Simulation summary

Task: estimate the HSE06 result for Rb$_2$SeBr$_4$ (I4/mmm, no. 139).
Answer: a-axis lattice constant 7.779 angstrom, unit-cell parameter c 9.241 angstrom, density ρ 3.382 g/cm³ and average nearest-neighbor distance 2.884 angstrom

Q: What does r2SCAN give for Zr2Ir (I4/mmm)?
A: The a-axis lattice constant is 3.322 angstrom, the unit-cell parameter c is 10.50 angstrom, the density ρ is 10.74 g/cm³ and the average nearest-neighbor distance is 2.853 angstrom.

Q: What does PBEsol give for antiperovskite Ni$_3$MgC?
A: The a-axis lattice constant is 3.772 angstrom, the density ρ is 6.571 g/cm³, the average nearest-neighbor distance is 2.042 angstrom and the average distance from Ni to its 2 nearest neighbors is 1.886 angstrom.
When it is measured, a = 3.811 Å (295 K, time-of-flight neutron powder diffraction).

Task: estimate the r2SCAN result for strontium orthogermanate (Ama2, no. 40) (ε$_{biax}$ = -2% in the (010) plane).
Answer: a-axis lattice constant 7.757 angstrom, b 9.617 angstrom, unit-cell parameter c 5.763 angstrom, density ρ 4.818 g/cm³, average nearest-neighbor distance 1.938 angstrom and shortest O–neighbor distance in the first coordination shell 1.753 angstrom

Q: What does r2SCAN give for VIr2Zn (P4/mmm)?
A: The a-axis lattice constant is 2.826 angstrom, the unit-cell parameter c is 6.851 angstrom, the density ρ is 15.20 g/cm³, the average nearest-neighbor distance is 2.613 angstrom, the shortest Zn–neighbor distance in the first coordination shell is 2.670 angstrom and the longest Zn bond length in the first coordination shell is 2.826 angstrom.

Q: What does r2SCAN give for Ga2AlP3 (I-4m2)?
A: The a-axis lattice constant is 3.861 angstrom, the unit-cell parameter c is 16.36 angstrom, the density ρ is 3.533 g/cm³ and the average nearest-neighbor distance is 2.362 angstrom.

Q: What does r2SCAN give for HfMg$_5$ (P2/m, no. 10) (remark: doubtful: a label or description may not fit the structure that was computed)?
A: The a-axis lattice constant is 4.534 angstrom, the b is 4.598 angstrom and the unit-cell parameter c is 6.699 angstrom.

Task: estimate the r2SCAN result for Ba$_3$In$_2$O$_5$Se (P4/mmm, no. 123).
Answer: a-axis lattice constant 4.224 angstrom, unit-cell parameter c 11.70 angstrom, density ρ 6.369 g/cm³ and average nearest-neighbor distance 2.421 angstrom

Task: estimate the r2SCAN result for Pt3Cu2Ga (P2/m).
Answer: a-axis lattice constant 3.995 angstrom, b 3.491 angstrom, unit-cell parameter c 6.252 angstrom, density ρ 15.72 g/cm³, average nearest-neighbor distance 2.618 angstrom and average distance from Pt to its 12 nearest neighbors 2.699 angstrom

Q: What does r2SCAN give for ZrAuAl (F-43m)?
A: The a-axis lattice constant is 6.290 angstrom, the density ρ is 8.412 g/cm³, the average nearest-neighbor distance is 2.724 angstrom, the shortest Au–neighbor distance in the first coordination shell is 2.724 angstrom and the longest Au bond length in the first coordination shell is 2.724 angstrom.

Q: What does r2SCAN+D3(BJ) give for Y$_2$H$_2$SeS$_3$ (Pm, no. 6) (uniaxial strain ε = -0.75% along [010])?
A: The a-axis lattice constant is 5.510 angstrom, the b is 4.022 angstrom, the unit-cell parameter c is 7.883 angstrom, the density ρ is 3.374 g/cm³, the average nearest-neighbor distance is 2.049 angstrom and the shortest Se–neighbor distance in the first coordination shell is 2.755 angstrom.

Q: What does r2SCAN give for Ti$_5$S$_4$ (I4/m, no. 87)?
A: The a-axis lattice constant is 9.382 angstrom, the unit-cell parameter c is 3.364 angstrom, the density ρ is 4.122 g/cm³, the average nearest-neighbor distance is 2.473 angstrom and the average distance from Ti to its 5 nearest neighbors is 2.506 angstrom.

Q: What does r2SCAN give for BaCaOS (P63mc)?
A: The a-axis lattice constant is 4.296 angstrom, the unit-cell parameter c is 12.99 angstrom, the density ρ is 3.606 g/cm³ and the average nearest-neighbor distance is 2.409 angstrom.

Q: What does r2SCAN give for CdZn2O3 (Imm2)?
A: The a-axis lattice constant is 3.309 angstrom, the b is 10.04 angstrom, the unit-cell parameter c is 4.735 angstrom, the density ρ is 6.149 g/cm³ and the average nearest-neighbor distance is 2.003 angstrom.

Task: estimate the PBEsol result for delafossite CuAlO2 (R-3m).
Answer: a-axis lattice constant 2.850 angstrom, unit-cell parameter c 16.90 angstrom, density ρ 5.135 g/cm³ and average nearest-neighbor distance 1.865 angstrom
Experimentally, CuAlO2 (R-3m) has a = 2.864, c = 16.95 Å (rhombohedral) and a density of 5.104 g/cm³ (rhombohedral, X-ray).

Task: estimate the HSE06 result for Cu$_3$VS$_3$Te (R3m, no. 160).
Answer: a-axis lattice constant 8.068 angstrom, unit-cell parameter c 9.220 angstrom, density ρ 4.460 g/cm³ and average nearest-neighbor distance 2.264 angstrom

Task: estimate the r2SCAN result for RuNiCu (I4mm).
Answer: a-axis lattice constant 2.565 angstrom, unit-cell parameter c 10.89 angstrom, density ρ 10.36 g/cm³ and average nearest-neighbor distance 2.516 angstrom

Task: estimate the r2SCAN result for Ga$_7$Sb$_5$As$_2$ (R3m, no. 160) (at a pressure of 4 GPa).
Answer: a-axis lattice constant 4.164 angstrom, unit-cell parameter c 71.29 angstrom, density ρ 5.801 g/cm³, average nearest-neighbor distance 2.523 angstrom, shortest As–neighbor distance in the first coordination shell 2.412 angstrom and longest As bond length in the first coordination shell 2.504 angstrom

Task: estimate the r2SCAN+D3(BJ) result for MgNbVO2F8 (Cm).
Answer: a-axis lattice constant 8.713 angstrom, b 6.534 angstrom, density ρ 3.055 g/cm³, average nearest-neighbor distance 1.815 angstrom, lattice angle β of the conventional cell 117.5 deg and shortest F–neighbor distance in the first coordination shell 1.823 angstrom

Q: What does HSE06 give for lithium indium ditelluride (P$\bar{3}$m1, no. 164)?
A: The a-axis lattice constant is 4.231 angstrom, the unit-cell parameter c is 6.942 angstrom, the density ρ is 5.815 g/cm³, the average nearest-neighbor distance is 2.988 angstrom, the shortest Li–neighbor distance in the first coordination shell is 3.013 angstrom and the longest Li bond length in the first coordination shell is 3.013 angstrom.
In the lab, LiInTe2 (tetragonal, I-42d) shows a density of 4.87 g/cm³.

Task: estimate the HSE06 result for beta-copper tetraiodomercurate (I$\bar{4}$2m, no. 121) (uniaxial strain ε = -3% along [001]).
Answer: a-axis lattice constant 6.240 angstrom, unit-cell parameter c 12.24 angstrom, density ρ 5.822 g/cm³, average nearest-neighbor distance 2.671 angstrom, shortest I–neighbor distance in the first coordination shell 2.645 angstrom and longest I bond length in the first coordination shell 2.826 angstrom
Measurements on unstrained Cu2HgI4 (tetragonal (red), I-42m) find a density of 6.116 g/cm³. Measurements on unstrained Cu2HgI4 (β (low-temperature, tetragonal), I-42m) find a = 6.09 Å (X-ray diffraction).

Task: estimate the HSE06 result for MgLi$_2$SnTe$_4$ (I$\bar{4}$, no. 82) (at a pressure of 3 GPa).
Answer: a-axis lattice constant 6.245 angstrom, unit-cell parameter c 12.24 angstrom, density ρ 4.641 g/cm³, average nearest-neighbor distance 2.655 angstrom, shortest Li–neighbor distance in the first coordination shell 2.622 angstrom and longest Li bond length in the first coordination shell 2.673 angstrom

Q: What does r2SCAN give for La$_3$In$_2$Ga (P$\bar{3}$m1, no. 164) (uniaxial strain ε = +1.5% along [11$\bar{2}$0])?
A: The a-axis lattice constant is 5.497 angstrom, the unit-cell parameter c is 6.755 angstrom, the density ρ is 6.654 g/cm³, the average nearest-neighbor distance is 3.334 angstrom, the shortest Ga–neighbor distance in the first coordination shell is 3.321 angstrom and the longest Ga bond length in the first coordination shell is 3.378 angstrom.

Q: What does r2SCAN give for Au5Ag (Cmmm) (+0.5% uniaxial strain along [010])?
A: The a-axis lattice constant is 4.076 angstrom, the b is 12.60 angstrom, the unit-cell parameter c is 4.084 angstrom, the density ρ is 17.30 g/cm³, the average nearest-neighbor distance is 2.885 angstrom and the shortest Ag–neighbor distance in the first coordination shell is 2.885 angstrom.

Q: What does r2SCAN give for CsScS$_2$ (P6$_3$/mmc, no. 194) (at a pressure of 6 GPa)?
A: The a-axis lattice constant is 3.744 angstrom, the unit-cell parameter c is 15.48 angstrom, the density ρ is 4.275 g/cm³, the average nearest-neighbor distance is 2.750 angstrom, the shortest S–neighbor distance in the first coordination shell is 2.569 angstrom and the longest S bond length in the first coordination shell is 2.569 angstrom.

Task: estimate the r2SCAN result for Ba3Sn2O7 (Cmmm).
Answer: a-axis lattice constant 4.161 angstrom, b 22.31 angstrom, unit-cell parameter c 4.072 angstrom, density ρ 6.690 g/cm³, average nearest-neighbor distance 2.252 angstrom and shortest Ba–neighbor distance in the first coordination shell 2.818 angstrom

Task: estimate the r2SCAN result for NaTl$_3$Br$_4$ (Cmmm, no. 65) (uniaxial strain ε = +1% along [010]).
Answer: a-axis lattice constant 9.305 angstrom, b 13.18 angstrom, unit-cell parameter c 4.570 angstrom, density ρ 5.663 g/cm³, average nearest-neighbor distance 3.194 angstrom and shortest Na–neighbor distance in the first coordination shell 3.123 angstrom

Task: estimate the HSE06 result for Zn$_5$NiO$_6$ (C2/m, no. 12).
Answer: a-axis lattice constant 5.217 angstrom, b 9.033 angstrom, unit-cell parameter c 5.217 angstrom, density ρ 6.902 g/cm³, average nearest-neighbor distance 2.115 angstrom and lattice angle β of the conventional cell 109.5 deg

Task: estimate the r2SCAN result for GaAl$_3$P$_2$As$_2$ (Amm2, no. 38) (at a pressure of 6 GPa).
Answer: a-axis lattice constant 3.857 angstrom, b 7.712 angstrom, unit-cell parameter c 10.90 angstrom, density ρ 3.712 g/cm³, average nearest-neighbor distance 2.347 angstrom and shortest Ga–neighbor distance in the first coordination shell 2.338 angstrom

Task: estimate the r2SCAN result for La$_6$Sb$_3$Se$_2$S (C2/m, no. 12) (uniaxial strain ε = -3% along [010]).
Answer: a-axis lattice constant 14.17 angstrom, b 6.139 angstrom, unit-cell parameter c 8.967 angstrom, density ρ 6.229 g/cm³, average nearest-neighbor distance 3.070 angstrom and shortest La–neighbor distance in the first coordination shell 3.069 angstrom

Q: What does r2SCAN give for Na$_2$SrSe$_2$ (P$\bar{3}$m1, no. 164)?
A: The a-axis lattice constant is 4.612 angstrom, the unit-cell parameter c is 7.526 angstrom, the density ρ is 3.491 g/cm³, the average nearest-neighbor distance is 2.928 angstrom and the average distance from Na to its 4 nearest neighbors is 2.892 angstrom.

Q: What does r2SCAN give for anti-Ruddlesden–Popper Ca$_4$Bi$_2$O?
A: The a-axis lattice constant is 4.734 angstrom, the unit-cell parameter c is 16.52 angstrom, the density ρ is 5.331 g/cm³ and the average nearest-neighbor distance is 2.711 angstrom.
Experimentally, it has a = 4.719 Å.